Calculated properties

rev-vdW-DF2 run on SnBiSbS4 (space group R3m), freestanding sheet, 2 layers (remark: doubtful) finished: ionisation energy = 5.99 eV
GGA-PBE run on Janus PtSSe, freestanding sheet, 2 layers (remark: doubtful) finished: ionisation energy = 4.62 eV
LAK run on PbSn3O4 (space group Amm2), freestanding sheet, 2 layers (remark: doubtful) finished: ionisation energy = 3.70 eV
GGA-PBE run on HfSnS4(110) surface (space group I41/a), 6.6 Å film finished: ionisation energy = 5.52 eV
revPBE run on HInO2(100) surface (space group Pmn21), 6.6 Å film finished: ionisation energy = 6.50 eV
GGA-PBEsol run on In4AlP3Sb2(010) surface (space group Cm), 6.4 Å film finished: ionisation energy = 5.09 eV
PBE+D3(BJ) run on As2Te3 (space group C2/m), sheet, 1 layer finished: ionisation energy = 4.69 eV
GGA-PBE run on ordered Mg0.5Cd0.5Se(11-20) surface (space group P3m1), 4.3 Å film finished: ionisation energy = 6.17 eV
GGA-PBE run on Ge5Si3C2 (space group Cm), (010) surface, 7.3 Å film finished: ionisation energy = 4.81 eV
GGA-PBE run on ordered As2S1.5Se1.5, freestanding sheet (remark: doubtful) finished: ionisation energy = 5.25 eV
HSE06@PBE run on beta-Ge3N4(0001) surface, 4.6 Å film finished: ionisation energy = 6.91 eV
LAK run on InGaAs2 (space group Pmn21), (100) surface, 8.3 Å film finished: ionisation energy = 5.24 eV
GGA-PBEsol run on alpha-Ga2O3(0001) surface (space group R-3c), 9.0 Å film finished: ionisation energy = 6.95 eV
GGA-PBE run on TeSe (space group C2), (100) surface, 11.1 Å film finished: ionisation energy = 5.29 eV
GGA-PBEsol run on InCl, (001)-oriented film, about 9 Å thick, with Au for the outermost In finished: ionisation energy = 6.42 eV
GGA-PBE run on zinc-blende InP(110) surface, 4.2 Å film finished: ionisation energy = 5.40 eV [experiment: ionisation energy = 5.85 eV ((110) face, photoemission)]
PBE+D3(BJ) run on InS (space group P63/mmc), freestanding sheet, 1 layer finished: ionisation energy = 6.41 eV
WC run on SrAl2Si2(11-20) surface (space group P-3m1), 8.4 Å film finished: ionisation energy = 3.65 eV
PBE0@PBE run on KSbS2(001) surface (space group C2/c), 8.8 Å film finished: ionisation energy = 5.44 eV
LDA run on HfZrS3Se (space group Cm), freestanding sheet, 1 layer (remark: doubtful) finished: ionisation energy = 6.07 eV
GGA-PBEsol run on CaHF(110) surface (space group F-43m), 5.8 Å film finished: ionisation energy = 4.62 eV
TPSS run on rutile GeO2(100) surface (space group P42/mnm), 6.6 Å film finished: ionisation energy = 8.53 eV
GGA-PBE run on InAlAsSb (space group R3m), (11-20) surface, 8.7 Å film finished: ionisation energy = 4.90 eV
LDA run on BN (space group P-6m2), sheet, 3 layers finished: ionisation energy = 6.07 eV